Calculated properties

According to r²SCAN+rVV10, rubidium gold oxide (RbAuO<sub>2</sub>) [Cmcm] has a net spin moment of 0.00 μB/atom. According to DFT-PBE, potassium nickel(IV) periodate [P312] has a calculated minimum direct band gap of 1.23 eV. According to DFT-r2SCAN, rubidium copper fluoride (RbCuF<sub>4</sub>) [I4/mcm] has a calculated minimum direct band gap of 1.27 eV. At the DFT-r2SCAN level, cerium disilicide [P6/mmm] shows a volume of 20.1 Å3/atom. At the DFT-r2SCAN level, Hf<sub>2</sub>RhIn<sub>8</sub> intermetallic [P4/mmm] shows a volume of 21.8 Å3/atom. According to DFT-r2SCAN, calcium nickel zinc germanide (CaNi<sub>3</sub>ZnGe) [P-62m] has a net spin moment of 0.00 μB/atom. At the DFT-r2SCAN level, zinc beryllium sulfide (ZnBe<sub>4</sub>S<sub>5</sub>) [I-4] shows a volume of 15.3 Å3/atom. According to r²SCAN+rVV10, 6R-PbI2 [R-3m] has a volume of 42.6 Å3/atom. Experiment gives it a volume of 41.84 Å³/atom (diffraction). According to DFT-r2SCAN, B<sub>2</sub>BaH<sub>2</sub>O<sub>5</sub> [P1] has a calculated density of 3.73 g cm⁻³, an energy above the convex hull of competing phases of 84 meV per atom and a cohesive energy of the solid of 5.62 eV atom⁻¹. As measured, B2BaH2O5 (phase not stated) has a density of 3.3 g/cm³ (298 K). According to r²SCAN+U, Sr4Fe3ZrO12 [P4/mbm] has a maximum magnetic moment on an individual atom of 3.59 μ_B, a μ_0M_s of 0.58 T, an absolute spin polarisation at the Fermi level of 99 % and an energetic preference for ferromagnetism over the lowest-lying alternative ordering of 4 meV per magnetic atom. According to HSE06+D3, palladium selenite [C2/m] has a formation energy from the elements of -0.61 eV atom⁻¹. At the the free ion's multiplets level, anti-Th3P4-type Nd<sub>4</sub>Sb<sub>3</sub> shows a μ<sub>eff</sub> (free f ion, 300 K) of 3.7 μ_B. At the DFT-r2SCAN level, WMnAl<sub>4</sub> intermetallic [P6<sub>4</sub>22] shows a volume of 14.9 Å3/atom. At the PBE0 level, sinhalite (AlBMgO<sub>4</sub>) shows a net spin moment of 0.00 μB/atom. According to DFT-r2SCAN, C15 ZrMo2 [Fd-3m] has a calculated density of 8.58 g cm⁻³, a cohesive energy of the solid of 5.78 eV atom⁻¹ and a density of states at the Fermi level of 0.50 per eV per atom. In experiments on it, the density is 8605 kg/m³ (C15 Laves, polycrystal, X-ray density). At the DFT-r2SCAN level, cesium vanadium molybdenum oxide (CsVMoO<sub>6</sub>) [Imma] shows a calculated density of 4.87 g cm⁻³, an energy above the convex hull of competing phases of 60 meV per atom and a cohesive energy of the solid of 5.42 eV atom⁻¹. According to r²SCAN+rVV10, C<sub>3</sub>N [C2/m] has a net spin moment of 0.00 μB/atom. According to AFQMC on cohesion (against r²SCAN), lead zinc fluoride (PbZnF<sub>6</sub>) [R-3] has a change in cohesive energy on going from DFT to auxiliary-field QMC of 0.03 eV atom⁻¹. At the DFT-r2SCAN level, ReMnSi [Pnma] shows an energy above the convex hull of competing phases of 37 meV per atom and a density of states at the Fermi level of 0.13 per eV per atom. At the DFT-r2SCAN level, Gd<sub>4</sub>N<sub>2</sub>Se<sub>3</sub> [C2/m] shows a formation energy from the elements of -2.05 eV atom⁻¹. At the DFT-PBEsol level, Cl<sub>8</sub>Fe<sub>2</sub>O<sub>2</sub>Tl<sub>7</sub> [I4/mmm] shows a calculated density of 6.80 g cm⁻³ and a density of states at the Fermi level of 0.23 per eV per atom. According to DFT-r2SCAN, RbK2Au7 [Cmmm] has a net spin moment of 0.00 μB/atom. At the DFT-HSE06 level, Lu2GeO [P4/nmm] shows a volume of 19.0 Å3/atom. At the DFT-r2SCAN level, zirconium iron germanide (ZrFe<sub>6</sub>Ge<sub>6</sub>) [P6/mmm] shows a net spin moment of 0.00 μB/atom. According to DFT-r2SCAN, ordered K<sub>0.2</sub>Li<sub>0.8</sub>Br [P2<sub>1</sub>] has a volume of 28.3 Å3/atom. At the r²SCAN+rVV10 level, rhombohedral vanadium triiodide [R-3] shows a calculated minimum direct band gap of 0.44 eV. At the DFT-r2SCAN level, silver copper oxide (Ag<sub>2</sub>Cu<sub>2</sub>O<sub>3</sub>) [I4<sub>1</sub>/amd] shows a degree of spin polarisation of a current flowing in the best direction of 0.0 %, a maximum altermagnetic splitting ΔE<sub>max</sub> of 0.00 eV, an average altermagnetic spin splitting of 0.000 eV and an energy of the lowest non-altermagnetic order relative to the lowest altermagnetic order of -15.8 meV per magnetic atom. At the DFT-HSE06 level, rubidium bismuth selenide (RbBiSe<sub>2</sub>) [R-3m] shows a calculated energy gap of 1.67 eV. According to r²SCAN+U+rVV10, titanium molybdenum bromide (TiMoBr<sub>6</sub>) [P4<sub>2</sub>/m] has a formation energy from the elements of -1.12 eV atom⁻¹. At the DFT-HSE06 level, rubidium platinum arsenide (Rb<sub>2</sub>PtAs<sub>2</sub>) [Cmcm] shows a formation energy from the elements of -0.34 eV atom⁻¹. According to r²SCAN+rVV10, rubidium cobalt oxide (RbCoO<sub>2</sub>) [I-42d] has a maximum magnetic moment on an individual atom of 2.53 μ_B, a μ_0M_s of 0.00 T and an energetic preference for ferromagnetism over the lowest-lying alternative ordering of -302 meV per magnetic atom. According to DFT-HSE06, Cs<sub>2</sub>O<sub>6</sub>PbSe<sub>2</sub> [R-3m] has a formation energy from the elements of -1.25 eV atom⁻¹.